With r2SCAN+SOC, we obtain for electrons in HfNi3 in R-3m (remark: The undoped crystal's own electrons and holes change the coefficient by 10 μV/K or more up to 10²¹ per cm³ at 300 K, up to 10²¹ at 600 K and up to 10²¹ at 900 K, and the second set's often at heavier doping and lower temperature too. Those values hang on the overlap, and on giving electrons and holes the same relaxation time. HSE06 gives these bands no gap) a thermopower at 600 K for a doping level of 1e+18 cm⁻³ of -14 uV/K, a thermopower at 600 K for a doping level of 1e+19 cm⁻³ of -14 uV/K, a thermopower at 600 K for a doping level of 1e+20 cm⁻³ of -15 uV/K and a thermopower at 600 K for a doping level of 1e+21 cm⁻³ of -20 uV/K.

With r2SCAN+U, we obtain for Ca3Co2O6 in No. 15 a convex hull distance ΔE_hull of 30 meV per atom and a density of 4.52 g/cm3.

Calculations on Ca2PdO4 in No. 55 with r²SCAN yield a vibrational contribution to the free energy at 50 K of 65 meV per atom, a vibrational contribution to the free energy at 100 K of 64 meV per atom, a vibrational contribution to the free energy at 200 K of 56 meV per atom, a vibrational contribution to the free energy at 298 K of 42 meV per atom, a vibrational contribution to the free energy at 600 K of -40 meV per atom and a vibrational contribution to the free energy at 1000 K of -204 meV per atom.

Calculations on Zr3AlC2 MAX phase with r²SCAN yield an average linear thermal expansion coefficient at 300 K of 6.8 ×10⁻⁶ K⁻¹, an average linear thermal expansion coefficient between 300 and 1000 K of 7.7 ×10⁻⁶ K⁻¹, a fully quasi-harmonic thermal expansion coefficient at 300 K of 7.1 ×10⁻⁶ K⁻¹, a Grüneisen parameter γ at 300 K of 1.43, a rate of pressure rise with temperature at constant volume at 300 K of 3.0 MPa/K and a zero-point lattice expansion ΔV/V of 0.48 % of volume. In experiments on Zr3AlC2 (P63/mmc), the linear thermal expansion coefficient is 9.5 10⁻⁶/K (polycrystal, along c, 298 to 673 K, variable-temperature XRD).

With r2SCAN+SOC, we obtain for YMoB4 in No. 55 (remark: The undoped crystal's own electrons and holes change the coefficient by 10 μV/K or more up to 10¹⁸ per cm³ at 300 K, up to 10¹⁹ at 600 K and up to 10²⁰ at 900 K, and the second set's often at heavier doping and lower temperature too. Those values, of which some even have their sign reversed, hang on the gap, and on giving electrons and holes the same relaxation time. r2SCAN usually makes a gap too narrow. HSE06 gives these bands a gap of 0.54 eV) an intrinsic carrier conc. (T = 300 K) of 1e+17 cm^-3, an intrinsic carrier conc. (T = 600 K) of 8.6e+18 cm^-3 and an intrinsic carrier conc. (T = 900 K) of 5.2e+19 cm^-3.

With HSE06+SOC, we obtain for p-type transport in ZnBeGe2N4 in No. 82 a peak relaxation-time-normalized power factor at 300 K with S at least 100 μV K⁻¹ in absolute value of 18 ×10¹⁰ W/(m K² s).

With r2SCAN+SOC, we obtain for Mg3Hg2Se5 in I-4m2 (remark: The undoped crystal's own electrons and holes change the coefficient by 10 μV/K or more up to 10¹⁸ per cm³ at 900 K, and the second set's often at heavier doping and lower temperature too. Those values hang on the gap, and on giving electrons and holes the same relaxation time. r2SCAN usually makes a gap too narrow. HSE06 gives these bands a gap of 1.35 eV) a σa/τ (undoped, 600 K) of 0.00060 ×10¹⁸ per Ω m s, a σa/τ (undoped, 900 K) of 0.022 ×10¹⁸ per Ω m s, an intrinsic c-axis conductivity normalised by the relaxation time τ at 600 K of 0.00034 ×10¹⁸ per Ω m s and an intrinsic c-axis conductivity normalised by the relaxation time τ at 900 K of 0.011 ×10¹⁸ per Ω m s.

Calculations on electrons as charge carriers in CuIn3Sb2Te2 in No. 115 with r2SCAN+SOC (remark: The undoped crystal's own electrons and holes change the coefficient by 10 μV/K or more up to 10¹⁸ per cm³ at 600 K and up to 10¹⁹ at 900 K, and the second set's often at heavier doping and lower temperature too. Those values hang on the gap, and on giving electrons and holes the same relaxation time. r2SCAN usually makes a gap too narrow) yield a maximum S²σ/τ at 300 K of 2.9 ×10¹⁰ W/(m K² s), a maximum S²σ/τ at 600 K of 12 ×10¹⁰ W/(m K² s) and a maximum S²σ/τ at 900 K of 27 ×10¹⁰ W/(m K² s).

Calculations on BaUO4 in No. 57 with r²SCAN yield a wavenumber of the most intense infrared band of 441 cm-1, an intensity of the strongest IR band of 1300 km/mol, a total IR intensity of 5897 km/mol and an ωLO,max of 812 cm-1.

Calculations on Zn3MnTe4 in No. 215 (at 600 kelvin) with r2SCAN+rVV10 yield a phonon frequency at which cumulative κ_lat reaches 50% of the total of 28 cm-1 and a phonon frequency at which cumulative κ_lat reaches 90% of the total of 73 cm-1.

With r2SCAN+rVV10, we obtain for RbPaF6 in No. 67 (remark: has imaginary modes) a frequency of the most unstable phonon mode of -88 cm-1, a highest phonon frequency ω_max of 580 cm-1 and a highest longitudinal-optic mode frequency at the Brillouin zone centre of 580 cm-1.

With r²SCAN, we obtain for AlCmO3 in No. 167 a vibrational contribution to the free energy at 50 K of 69 meV per atom, a vibrational contribution to the free energy at 100 K of 67 meV per atom, a vibrational contribution to the free energy at 200 K of 58 meV per atom, a vibrational contribution to the free energy at 298 K of 41 meV per atom, a vibrational contribution to the free energy at 600 K of -44 meV per atom and a vibrational contribution to the free energy at 1000 K of -212 meV per atom.

Calculations on CuZn(OH)3Cl in No. 11 with r2SCAN+rVV10 yield a magnetization M of 0.00 μB per atom.

Calculations on Zr4Al3 in No. 191 with r²SCAN yield a one-dimensional rms displacement of Zr atoms at 298 K of 0.066 Å and a one-dimensional rms displacement of Al atoms at 298 K of 0.075 Å.

With r2SCAN+SOC, we obtain for electrons as charge carriers in K2ZnBr4 in No. 4 a thermopower at 600 K for a doping level of 1e+18 cm⁻³ of -468 uV/K, a thermopower at 600 K for a doping level of 1e+19 cm⁻³ of -273 uV/K and a thermopower at 600 K for a doping level of 1e+20 cm⁻³ of -107 uV/K.

With r²SCAN, we obtain for Sr3MgIrO6 in No. 167 (at 300 kelvin) a lattice thermal conductivity (kL) of 3.9 W/m-K, a phonon thermal conductivity of the isotopically pure crystal of 3.9 W/m-K, a phonon thermal conductivity for a grain size of 100 nm of 3.1 W/m-K, a phonon thermal diffusivity of 1.5 mm²/s, a heat capacity at constant volume (Cv) of 2.55 MJ/(m³ K) and a heat-capacity-weighted phonon–phonon linewidth in per cent of frequency of 3.0.

Calculations on La3Al2MoO9 in No. 164 with r2SCAN+U (remark: has imaginary modes; without LO-TO splitting) yield a highest phonon wavenumber at q = 0 (without LO–TO splitting) of 829 cm-1.

With r2SCAN+SOC, we obtain for NaNbO2 in P63/mmc an electrical conductivity per relaxation time σ/τ of the undoped material at 900 K of 0.00027 ×10¹⁸ per Ω m s.

Calculations on LaRhIn in No. 189 with r²SCAN yield an elastic compliance sum S11 + S12 at 0 K of 12.2 1/TPa, a 0 K compliance matrix element S13 of -8.11 1/TPa and a 0 K compliance matrix element S33 of 19.1 1/TPa.

Calculations on Cd4ZnSe5 in R3m with r2SCAN+rVV10 yield a mass-specific isochoric heat capacity at 298 K of 0.264 kJ/(kg K).

With HSE06+SOC, we obtain for electrons as charge carriers in CsCl-type RhGa a maximum S²σ/τ at 300 K of 0.67 ×10¹⁰ W/(m K² s), a maximum S²σ/τ at 600 K of 2.5 ×10¹⁰ W/(m K² s) and a maximum S²σ/τ at 900 K of 5.6 ×10¹⁰ W/(m K² s).

Calculations on Te in No. 148 (at 300 kelvin) with r2SCAN+rVV10 yield a median free path of the heat carriers of 10 nm, a median group velocity vg of the heat carriers of 1.3 km s⁻¹ and a median phonon lifetime (heat-carrying modes) of 7.9 ps.

With r2SCAN and r2SCAN+rVV10, we obtain for SrS2O6 in No. 146 a largest linear electro-optic coefficient of 2.51 pm/V, a largest product of the cubed refractive index and the Pockels coefficient of 8.11 pm/V and a max. EO figure of merit n³r/εr (εr parallel to the field) of 2.11 pm/V.

Calculations on holes in orthorhombic LaScO3 in Pnma with HSE06+SOC yield a thermopower at 300 K for a doping level of 1e+18 cm⁻³ of 669 uV/K, a thermopower at 300 K for a doping level of 1e+19 cm⁻³ of 472 uV/K, a thermopower at 300 K for a doping level of 1e+20 cm⁻³ of 285 uV/K and a thermopower at 300 K for a doping level of 1e+21 cm⁻³ of 131 uV/K.